Calculated properties

| Crystal | Symmetry | Case | Method | Remark | Result | observed |
|---|---|---|---|---|---|---|
| AlGaAsSb | Pm | 2 + 2 superlattice | PET-OMAD-S (machine-learned potential) | - | volume 25.8 Å3/atom | - |
| GaAlO3 | Cm | - | PBEsol | - | mean bond length at the Al site for 4-fold coordination 1.847 Å | - |
| Cd2ZnSe2Te | Imm2 | - | SevenNet-0 (machine-learned potential) | - | Hill shear modulus 13.20 GPa; isotropic Young's modulus in the Voigt–Reuss–Hill (VRH) scheme 35.92 GPa; highest zone-center phonon frequency of the computed cell 182.7 cm-1; isotropic Poisson ratio (VRH) 0.361; longitudinal sound velocity v_l (polycrystalline) 3.363 km s⁻¹; polycrystalline transverse sound velocity 1.570 km s⁻¹ | - |
| HfSiO4 | P21/c | - | PW91 | - | m_e* 1.43 m₀ | - |
| La4Sb2F4BrCl | Pmm2 | m/n superlattice, m = 1, n = 1 | PBE | - | ΔH_f -2.64 eV atom⁻¹ | - |
| SrPtAs | P63/mmc | - | PBEsol | - | electronic density of states near the Fermi level (within about 0.4 eV) 0.539 states/eV per atom | - |
| ordered Hf0.5Ti0.5Ta0.5Nb0.5N2 | P2/m | m/n superlattice, m = 1, n = 1 | PBE | - | electronic density of states near the Fermi level (within about 0.4 eV) 0.401 states/eV per atom | - |
| MgVAsP | P-6m2 | 2 + 2 superlattice | PBE | - | magnetic moment 0.17 μB/atom | - |
| CdBr2 | - | freestanding sheet, two monolayers in the same orientation, bromine above cadmium | HSEsol | - | calculated E_g^dir 4.205 eV | - |
| Nb2AlC MAX phase | P63/mmc | - | PBEsol | - | electronic density of states near the Fermi level (within about 0.4 eV) 0.383 states/eV per atom | - |
| PtSe2 | - | freestanding sheet, two monolayers in the same orientation, selenium above platinum | LDA | - | ionization potential 5.34 eV | - |
| MoS2 | - | freestanding sheet, bilayer, 180° twist, S on top of S | HSE06 | - | calculated VBM–CBM gap 2.13 eV | - |
| SnS2 | - | freestanding sheet, parallel bilayer, S-on-S stacking | PBE+D3(BJ) | - | ionization potential 6.74 eV | - |
| CuPt-ordered Ga0.5Al0.5As | - | - | PET-OMAD-S+D3(BJ) (machine-learned potential) | - | volume 22.1 Å3/atom | - |
| ScInAlN3 | Cm | - | PBE | - | harmonic average of the effective mass of holes over crystal directions 1.562 m₀ | - |
| MnCdSn2N2P2 | P3m1 | m/n superlattice, m = 1, n = 1 | PBEsol | - | magnetic moment 0.24 μB/atom | - |
| ZnMnSe2 | P3m1 | - | LDA | - | largest local spin magnetic moment μ_spin 4.784 μ_B | - |
| CdHgO2 | P4/mmm | 3 + 3 superlattice | PBEsol | doubtful | electronic density of states near the Fermi level (within about 0.4 eV) 0.118 states/eV per atom | - |
| SnSb2Te4 | - | freestanding sheet, 180°-twisted bilayer, Te-on-Sb stacking | PBE | doubtful | CBM depth below vacuum 4.29 eV | - |
| SnZnSe2 | - | freestanding sheet, bilayer, 180° twist, Se on top of Se | PBE+D3 | - | calculated E_g^dir 0.666 eV | - |
| Sc2GaN3 | Immm | - | PET-OMat-S (machine-learned potential) | - | volume 11.0 Å3/atom | - |
| antifluorite Na2Se | Fm-3m | - | HSE06 | - | calculated VBM–CBM gap 2.80 eV | - |
| ordered Rb0.5K0.5Cl | P4/mmm | m/n superlattice, m = 1, n = 1 | PBE | - | volume 29.8 Å3/atom | - |
| BiSbSe2Te | - | sheet, two layers, turned 180°, Se over Sb | HSEsol | - | calculated VBM–CBM gap 0.92 eV | - |
| TiWC | P3m1 | - | PBEsol | - | volume 12.3 Å3/atom | - |
| NiTa2 | Fm-3m | - | EAM (force field) | - | volume 16.7 Å3/atom | NiTa2 (I4/mcm): volume = 15.69 Å³/atom (diffraction) |
| rock-salt MgSe | - | - | SevenNet-l3i5 (machine-learned potential) | - | ΔH_f -1.21 eV atom⁻¹ | formation enthalpy = -272.3 kJ/mol (rocksalt, 298 K) |
| dhcp Al | P63/mmc | - | MS2 | - | electronic density of states near the Fermi level (within about 0.4 eV) 0.401 states/eV per atom | - |
| InAlO3 | R3c | - | r2SCAN+D3(BJ) | - | calculated VBM–CBM gap 2.89 eV | - |
| PtNiSi | F-43m | - | PBEsol | - | electronic density of states near the Fermi level (within about 0.4 eV) 0.464 states/eV per atom | - |
| ordered Hf0.5Zr0.5N | C2/m | - | optB86b-vdW | - | electronic density of states near the Fermi level (within about 0.4 eV) 0.320 states/eV per atom | - |
| Ba2AgAuBi2 | P-3m1 | m/n superlattice, m = 2, n = 2 | optB88-vdW | - | ΔH_f -0.79 eV atom⁻¹ | - |